Simulation summary

We ran r2SCAN on ordered ZnSe0.5Te0.5 (P3m1, trigonal) (-2.4% uniaxial strain along [0001]) and found that its mean lateral strain ε_lat is 0.566 %.
We ran PBEsol on Ru2P (Fm-3m) and found that its frequency of the lowest Γ-point optical mode (negative values denote imaginary frequencies) is 207.8 cm-1.
Experiment gives Bi (R-3m) a volume of 35.38 Å³/atom (diffraction). When simple cubic bismuth (Pm-3m, cubic) is calculated with LDA, the atomic volume is 32.8 Å^3/atom.
When YAlO3 (yttrium orthoaluminate) (R-3c, rhombohedral) is calculated with r2SCAN, the calculated E_gap is 5.76 eV.
We ran r2SCAN on TaVMoO8 (Cm, monoclinic) (-1.5% biaxial strain in the (100) plane) and found that its calculated minimum vertical band gap is 1.885 eV.
When Pt3TeSe5 (P3m1, trigonal) (+2.4% biaxial strain in the (0001) plane) is calculated with r2SCAN+D3(BJ), the out-of-plane strain ε⊥ for the (0001) orientation is -4.721 %.
Experiment gives GaN (P63mc) at ambient pressure a band gap of 3.4 eV (bulk). When GaN (gallium(III) nitride) (P6_3/mmc, hexagonal) (at 10 GPa) is calculated with PBE, the calculated E_gap is 1.95 eV.
We ran PET-OMat-S (machine-learned potential) on Zr2CrB2 (P4/mbm, tetragonal) (remark: not the ground state) and found that its atomic volume is 13.1 Å^3/atom.
When a 2D form of ordered W0.5Mo0.5Se0.5STe0.5 (+1.6% uniaxial strain along a shortest lattice vector, other dimensions held) is calculated with PET-OMat-S (machine-learned potential), the strain-induced change in total energy is 2.608 meV atom⁻¹ and the uniaxial stress (tension positive) is 1.632 N/m.
When a 2D form of ordered BiBr0.5I0.5Cl2 (+0.5% biaxial strain in its plane) is calculated with RPBE, the calculated minimum vertical band gap is 3.115 eV.
We ran PBE on AgSn (Pm-3m, cubic) (remark: without LO-TO splitting) and found that its maximum zone-center phonon frequency (no LO-TO splitting) is 77 cm-1.
We ran PET-OMAD-S (machine-learned potential) on ordered In0.2Al0.8Sb (R3m, rhombohedral) and found that its frequency of the lowest Γ-point optical mode (negative values denote imaginary frequencies) is 30.14 cm-1.
We ran PBEsol on YInAl2N4 (C2/m, monoclinic) (remark: without LO-TO splitting) and found that its maximum zone-center phonon frequency (no LO-TO splitting) is 637 cm-1.
When Eu2OTe (R-3m) (+1.6% uniaxial strain along [11-20]) is calculated with PBE (remark: doubtful), the electronic density of states near the Fermi level (within about 0.2 eV) is 0.570 states/eV per atom and the spin polarization ratio near the Fermi energy is 95.15 %.
We ran LDA on rock-salt VN (Fm-3m) (on the lattice of TiN) and found that its electronic density of states near the Fermi level (within about 0.2 eV) is 0.940 states/eV per atom, its average vF is 4.066 10⁵ m/s and its largest local spin magnetic moment μ_spin is 0.000 Bohr magnetons.
When AuInSn3 (Cc, monoclinic) (-0.5% uniaxial strain along [001]) is calculated with r2SCAN, the maximum first-shell Sn–neighbour separation r_max is 3.063 Å and the mean lateral strain ε_lat is 0.201 %.
When PbGeO4 (Cmmm, orthorhombic) is calculated with r2SCAN (remark: doubtful: it includes the strain energy of another functional's geometry), the formation energy from the elements is -1.32 eV/atom.
When AgBGe (P6_3/mmc, hexagonal) is calculated with PBEsol, the atomic volume is 14.7 Å^3/atom.
We ran PBE+D3(BJ) on NbSSe (P-6m2, hexagonal) and found that its theoretical density is 5.679 g/cm^3, its average nearest-neighbor distance ⟨dNN⟩ is 2.529 Å, its unit cell dimension a is 3.359 Å, its lattice parameter c is 12.21 Å and its average nearest-neighbor distance at the 6-coordinate Nb site is 2.529 Å.
We ran CHGNet 0.3.0 (machine-learned potential) on Fe3TlTe3 (P6_3/m, hexagonal) (+2.4% uniaxial strain along [0001], other dimensions held) and found that its strain-induced change in total energy is 1.369 meV atom⁻¹ and its tension-positive uniaxial stress is 0.512 GPa.
When ordered Mo0.5W0.5Sb (P-3m1, trigonal) is calculated with PBEsol (remark: doubtful: it includes the strain energy of another functional's geometry), the formation energy from the elements is 0.46 eV/atom.
We ran SevenNet-0+D3(BJ) (machine-learned potential) on ZrHf2SiO8 (Pm, monoclinic) and found that its formation energy from the elements is -3.25 eV/atom.
We ran HSE06 on Li3Te4VO12 (P1) and found that its calculated E_gap is 3.00 eV.
We ran PBE on InGa4P3As2 (R3m) (+3% uniaxial strain along [0001], other dimensions held) and found that its strain-induced change in total energy is 8.412 meV atom⁻¹ and its tension-positive uniaxial stress is 3.855 GPa.
When SnSi5 (P3m1, trigonal) (-1% biaxial strain in the (0001) plane) is calculated with LDA, the calculated E_gap is 0.00 eV.
We ran PBE on KCuHgI4 (P222) and found that its formation energy from the elements is -0.71 eV/atom.
When HfZr2TiSe8 (P-4m2) is calculated with HSE06, the calculated E_gap is 0.92 eV.
When Sn3SeTe2 (P-3m1) (+1.2% biaxial strain in the (0001) plane) is calculated with PBEsol (remark: without LO-TO splitting), the maximum zone-center phonon frequency (no LO-TO splitting) is 139 cm-1.
When Li3SnC2 (Imm2, orthorhombic) is calculated with PBEsol (remark: doubtful: it includes the strain energy of another functional's geometry), the formation energy from the elements is 0.52 eV/atom.
We ran PBE on HfMoN2 (P-6m2, hexagonal) and found that its K0 is 289 GPa.
We ran LDA on ordered Sn0.875Ge0.125O (Cm, monoclinic) (remark: doubtful: it relaxed to a cell whose proportions differ from the given one's by over 8%) and found that its formation energy from the elements is -1.38 eV/atom.
We ran revPBE on RhPtP2F2 (P3m1) (at 1.5 GPa) and found that its electronic density of states near the Fermi level (within about 0.2 eV) is 0.380 states/eV per atom.